Computed values

[r2SCAN] chalcopyrite ZnSiAs2 (I-42d, tetragonal), Ir incorporated on the Si sublattice (Ir_Si), substituted fraction x = 1/8 (remark: doubtful): total spin magnetic moment of the cell = 1 Bohr magnetons, largest local spin magnetic moment μ_spin = 0.337 Bohr magnetons
[SG4] V6Ga2C(101) (I4/mmm, tetragonal), 17.6 Å thick: density of states N(E) averaged over approximately E_F ± 0.2 eV = 0.849 states/eV per atom
[SCAN+rVV10] RuCoCu2Al6 (P3m1, trigonal), neutral Al on the Ru site (Al_Ru), supercell size: 40 atoms, reference: pure elements (remark: doubtful: it includes the strain energy of another functional's geometry): formation energy E_f = 1.80 eV
[PBEsol] Ni3InAl2, (110) film, about 8 Å thick (on the ordered crystal's own axes): density of states N(E) averaged over approximately E_F ± 0.2 eV = 0.491 states/eV per atom
[EV93] Mg7NiO8 (P4/mmm, tetragonal): largest local spin magnetic moment μ_spin = 1.627 Bohr magnetons
[evGW0@r²SCAN] MgZn2SSe2 (Cm, monoclinic), Te incorporated on the Se sublattice (Te_Se) (site 3 of 4), substituted fraction x = 1/8: calculated widest DOS gap near the Fermi level E_F = 3.089 eV, calculated HOMO-LUMO gap = 3.089 eV
[SevenNet-0 (machine-learned potential)] AlB2-type MnB2, As incorporated on the Mn sublattice (As_Mn), substituted fraction x = 1/8 (remark: not the ground state): ΔE_sub = 3.34 eV
[SevenNet-0 (machine-learned potential)] Nb2VWC3 (R3m, rhombohedral), neutral Nb on the W site (Nb_W), supercell size: 28 atoms, reference: pure elements: formation energy E_f = -1.18 eV
[HISS] chalcopyrite ZnSnAs2 (I-42d, tetragonal): calculated widest DOS gap near the Fermi level E_F = 1.126 eV, calculated HOMO-LUMO gap = 1.126 eV [experimental value: band gap = 0.7 eV (polycrystal, thermal gap from Arrhenius slope of high-temperature conductivity)]
[EAM (force field)] Pt3PdNi4(110) (P4mm, tetragonal), 3.8 Å thick: surface formation energy = 2.32 J/m^2
[PBEsol] ordered Ga0.875Al0.125As (Cmm2, orthorhombic): calculated widest DOS gap near the Fermi level E_F = 0.604 eV, calculated HOMO-LUMO gap = 0.604 eV
[HSE03] LaAuS2(010) (C2/m, monoclinic), 9.2 Å thick: calculated electronic band gap = 2.39 eV